Simulation summary

Crystal & Case & Theory & Remark & Highest phonon wavenumber at q = 0 (without LO–TO splitting) [cm⁻¹] & experimental value \\
\hline
A7 elemental antimony & +1.5% uniaxial strain along [11-20], other dimensions held & GGA-PBE & without LO-TO splitting & 143 & unstrained Sb (rhombohedral beta-phase (grey arsenic type), R-3m): highest zone-centre phonon = 149.2 cm⁻¹ (Raman spectroscopy) \\